DFT results

With r2SCAN, of the electrons alone, at long wavelengths, we obtain for LaNbO4 [Cmc21] a birefringence of 0.094 and a refractive index n of 2.237. As measured, LaNbO4 (fergusonite, C2/c) has a refractive index of 2.094 (single crystal, middle principal value).
With r2SCAN, of the electrons alone, at long wavelengths, we obtain for La3InO6 [R-3] a birefringence of 0.037 and a refractive index n of 2.011.
With r2SCAN, of the electrons alone, at long wavelengths, we obtain for NdAlO$_3$ [Imma] a birefringence of 0.047 and a refractive index n of 2.060.
With r2SCAN, of the electrons alone, at long wavelengths, we obtain for Pb3Zr2TiO9 [P3m1] a birefringence of 0.083 and a refractive index n of 2.427.
Calculations on Ba$_3$Ag$_2$Sc$_2$O$_5$Te$_2$ [I4/mmm] with r2SCAN, of the electrons alone, at long wavelengths yield a birefringence of 0.027 and a refractive index n of 2.427.
Calculations on AcTaO$_4$ [C2/c] with r2SCAN, of the electrons alone, at long wavelengths yield a birefringence of 0.085 and a refractive index n of 2.016.
With HSE06, of the electrons alone, at long wavelengths, we obtain for Pb$_2$ZrTiO$_6$ [P4mm] a birefringence of 0.046 and a refractive index n of 2.306. Experimentally, PbZr0.5Ti0.5O3 (alloy, P4mm) has a refractive index of 2.54 (film, ellipsometry at 633 nm).
With HSE06, of the electrons alone, at long wavelengths, we obtain for LuAP (LuAlO$_3$) a birefringence of 0.029 and a refractive index n of 1.921. When it is measured, the refractive index is 1.94 (298 K, Ce-activated).